Crystal, Symmetry, System, Method, Remark, Result, experimental value
NbS₂, -, "sheet, +2% in-plane uniaxial strain perpendicular to the shortest lattice vector", r2SCAN, -, mean distance to the nearest neighbour 2.480 Å; height between the outermost atoms 3.015 Å; shortest distance from S to its first shell of neighbours 2.480 Å; longest distance from S to its first shell of neighbours 2.490 Å; transverse strain in the plane -0.531 %, -
triclinic C₁₀H₁₅N₃S₈, No. 1, -, r²SCAN+D3(BJ), -, volume 12.7 Å³ per atom, -
monoclinic Ag₂Cu₂AlInGa₂Se₄Te₄, No. 5, "biaxial ε∥ = +2%, (100) plane", CHGNet 0.3.0 (machine-learned potential), -, volume 27.6 Å³ per atom, -
hexagonal Sn₄B₂TeSe, No. 187, in the Sn₄C₂TeSe lattice, MS1, -, density of states within about 0.2 eV of the Fermi level 0.322 states/eV per atom, -
monoclinic Cu₂SnTe₃, No. 8, ordered Cm structure, r2SCAN, -, density of states within about 0.4 eV of the Fermi level 0.352 states/eV per atom; energy relative to the Imm2 order 45.47 meV/atom, -
Y2AuIr, Fm-3m, -, SCAN+rVV10, -, volume 20.8 Å³ per atom, -
hexagonal Ti₄CrAlN₂, No. 187, -, PBEsol, -, density 4.948 g/cm³; mean distance to the nearest neighbour 2.234 Å; lattice constant a 2.935 Å; lattice constant c 13.43 Å; mean distance from the Ti site to its 3 nearest neighbours 2.063 Å, -
Li2TeF6, P-31m, P-31m order with 33% unlike pairs, r2SCAN, -, energy of formation -2.17 eV per atom, -
cubic Mg₆GeO₈, No. 225, "biaxial ε∥ = -1.6%, (001) plane", rigid-ion Morse (force field), -, "energy relative to the unstrained cell 4.520 meV/atom; mean in-plane stress, positive in tension -4.625 GPa", -
VPtAl, P63/mmc, spins alternating (0001) planes, PBEsol, -, volume 14.2 Å³ per atom, -
tetragonal Ti₂Au₂AlTl, No. 115, -, MS1, -, energy of formation -0.42 eV per atom, -
orthorhombic Ca₃ZrTiRuO₉, No. 38, -, MACE-MPA-0 (machine-learned potential), without LO-TO splitting, top optical phonon 794 cm⁻¹, -
monoclinic BaSrGeS₄, No. 11, -, MACE-MPA-0 (machine-learned potential), -, lowest optical phonon at the zone centre (negative if imaginary) -48.62 cm⁻¹, -
monoclinic TiVB₆, No. 8, -, HSE06, -, bulk modulus 266 GPa, -
orthorhombic SnPtS₂Te₂, No. 44, -, PBEsol, -, energy of formation -0.28 eV per atom, -
orthorhombic Mn₅Au, No. 65, -, r2SCAN, -, energy of formation -0.12 eV per atom, -
cubic Co₇Sn, No. 225, "uniaxial strain ∥ [110]: +2.4%, transverse dimensions constant", PBEsol+DMFT, -, largest lasting moment of a d shell in the paramagnet 0.999 μB; largest instantaneous moment of a d shell 1.718 μB; mass enhancement of the quasiparticles 2.259, -
orthorhombic HgBrI, No. 36, 2 GPa, rev-vdW-DF2, -, onset of strong absorption (10 per μm) 2.182 eV; reflectance at 589 nm 30.44 %; refractive index at 589 nm 3.423; extinction coefficient at 589 nm 0.347; refractive index at 193 nm 1.920; extinction coefficient at 193 nm 1.868, -
Hf3Pt4, I4/mmm, -, r2SCAN, -, density of states within about 0.2 eV of the Fermi level 0.554 states/eV per atom, -
Fe₂AlB₂ MAB phase, -, under +5.4% shear between [100] and [001], r2SCAN, doubtful, energy relative to the unstrained cell 15.15 meV/atom; shear stress 9.915 GPa, -
Ca2Ni6SiC, R-3m, -, MACE-MPA-0 (machine-learned potential), -, elastic constant C44 56.91 GPa; Poisson's ratio (Hill average) 0.321; longitudinal speed of sound in a polycrystal 5.592 km/s; transverse speed of sound in a polycrystal 2.871 km/s; elastic Debye temperature 398.0 K, -
rhombohedral SrZrO₃, No. 167, -, PBEsol, -, energy of formation -3.41 eV per atom, SrZrO3 (Pnma): formation enthalpy = -1778.2 kJ/mol (298 K)
Ba4As2S, Fd-3m, on the lattice of Ba4P2S, GLLB-SC, -, calculated band gap 2.52 eV, -
K2NiF4-type Ca₂GeO₄, -, -, SCAN, -, volume 11.7 Å³ per atom, "Ca2GeO4 (Pnma): volume = 14.46 Å³/atom (295 K, diffraction)"
orthorhombic Nb₃SnC, No. 63, -, PBEsol, -, calculated band gap 0.00 eV, -
rhombohedral CsKIn₂F₆, No. 146, "biaxial ε∥ = +2.4%, (101̄0) plane", HSE06, -, calculated band gap 4.15 eV, -
HfTa2Ir3Zn6, Cmm2, -, r2SCAN, -, volume 15.2 Å³ per atom, -
SnS, Imm2, +1% uniaxial strain along [001], optB88-vdW, -, volume 25.8 Å³ per atom, unstrained SnS (Pnma): volume = 24.54 Å³/atom (diffraction)
YHCl2, P63/mmc, -, r²SCAN+D3(BJ), -, lattice constant a 3.728 Å; lattice constant c 12.99 Å; density 3.416 g/cm³; mean distance to the nearest neighbour 2.463 Å; shortest distance from Y to its first shell of neighbours 2.152 Å; longest distance from Y to its first shell of neighbours 2.152 Å, -
rhombohedral Pd₆In, No. 148, -, r2SCAN, -, volume 15.7 Å³ per atom, -
orthorhombic BaLaNaS₃, No. 63, -, PBEsol, -, volume 26.3 Å³ per atom, -
monoclinic MgIn, No. 12, -, LDA, doubtful: it includes the strain energy of another functional's geometry, energy of formation -0.11 eV per atom, -